First-principles data

At the r²SCAN+D3(BJ) level, WMo₃S₄Te₄ (No. 6) ((001) in-plane biaxial strain of +1%) shows a calculated band gap E_g of 0.00 eV.
According to PBE+D3(BJ), WMoSe₂Te₂ (No. 187) has a conduction-band effective mass of 0.71 m₀.
According to DFT-PBEsol, Mn₃Co₃Sn₂ (No. 115) (at the lattice parameters of Mn₃Co₃Ga₂) has a mean nearest-neighbour (NN) spacing of 2.507 Å and a Sn-site bond length averaged over the 12 nearest neighbours of 2.542 Å.
According to DFT-PBEsol, SrSn₂As₂ (No. 166) (at the lattice parameters of NaSn₂As₂) (remark: doubtful) has a D(E) averaged from about 0.2 eV below to about 0.2 eV above E_F of 0.106 states/eV per atom.
At the DFT-PBE level, NbWSSe₃ (No. 156) ((0001) in-plane biaxial strain of -3%) shows a calculated band gap E_g of 0.00 eV.
At the PET-OMat-S (machine-learned potential) level, CuPt-ordered Ga₂PAs (No. 160) ([0001] axis strained uniaxially by +2.4%) shows a V/N of 22.7 Å³ per atom.
According to DFT-PBEsol, Li₄CoAuIn₂ (No. 160) has a net magnetization of 0.06 μB per atom.
At the SevenNet-l3i5 (machine-learned potential) level, Na₂TaNbO₆ (No. 148) shows a V/N of 12.3 Å³ per atom.
At the DFT-PBEsol level, FeCuBC (No. 38) (remark: not the ground state) shows a D(E) averaged from about 0.2 eV below to about 0.2 eV above E_F of 0.558 states/eV per atom, an average Fermi velocity of 2.583 10⁵ m/s, a spin polarization ratio near the Fermi energy of -22.34 % and a largest atomic spin magnetic moment of 1.062 μ_B.
According to DFT-PBEsol, MgZnO₂ (No. 166) ([0001] axis strained uniaxially by -3%) has a lowest zone-centre optic mode frequency (negative when imaginary) of 178.7 cm-1 and an orientationally averaged electronic relative permittivity ε_r,∞ of 4.011.
At the DFT (LDA) level, CsPbClBr₂ (No. 123) shows a V/N of 36.9 Å³ per atom.
According to DFT-PBEsol, Cs2SrSnCl6 (P4/mmm) has a hole effective mass (harmonic mean over directions) of 0.189 m₀.
According to DFT (LDA), PtNi₃Si₄ (No. 6) has a D(E) averaged from about 0.2 eV below to about 0.2 eV above E_F of 0.267 states/eV per atom.
According to GFN1-xTB (tight binding), PtS (No. 131) ((100) in-plane biaxial strain of +3%) has a V/N of 18.8 Å³ per atom. In experiments on unstrained PtS (P42/mmc), the volume is 18.36 Å³/atom (diffraction).
According to DFT-PBE, Ta₃NbGe₄ (No. 47) has a theoretical density of 10.57 g/cm3, a mean nearest-neighbour (NN) spacing of 2.622 Å, a lattice constant a of 3.719 Å, a unit-cell parameter b of 5.265 Å, a c-axis length of 7.429 Å and a Ge-site bond length averaged over the 6 nearest neighbours of 2.630 Å.
At the PET-OMat-S (machine-learned potential) level, HfAg5Sn2 (Pmm2) (+2% biaxial strain in the (100) plane) shows a V/N of 20.2 Å³ per atom.
According to DFT-PBE, NdFe₂Sb₂ (No. 139) has a theoretical density of 7.662 g/cm3, a mean nearest-neighbour (NN) spacing of 2.766 Å, a lattice constant a of 3.807 Å, a c-axis length of 14.94 Å and a Nd-site bond length averaged over the 8 nearest neighbours of 3.305 Å.
According to DFT-PBE, NbAs (No. 187) has a D(E) averaged from about 0.2 eV below to about 0.2 eV above E_F of 0.203 states/eV per atom and an average Fermi velocity of 3.298 10⁵ m/s.
At the PET-OMat-S (machine-learned potential) level, wurtzite GaAs (P63mc) shows a V/N of 23.8 Å³ per atom. In the lab, GaAs (F-43m) shows a volume of 22.59 Å³/atom (diffraction).
According to WC, BiGa₂N₃ (No. 156) (remark: doubtful: it includes the strain energy of another functional's geometry) has a ΔH_f of -0.16 eV per atom.
At the DFT-r2SCAN level, In2AlSb3 (P3m1) shows a lowest zone-centre optic mode frequency (negative when imaginary) of 24.84 cm-1.
At the vdW-DF-cx level, Mn₂SbCl (No. 99) shows a net magnetization of 0.00 μB per atom.
At the PBE+D3(BJ) level, PdNiTe₄ (No. 10) ((001) in-plane biaxial strain of +1.5%) shows a V/N of 23.2 Å³ per atom.
According to r²SCAN+rVV10, BaCuO₂ (No. 51) (remark: doubtful: it includes the strain energy of another functional's geometry) has an energy relative to the Cmcm phase of 74.05 meV per atom.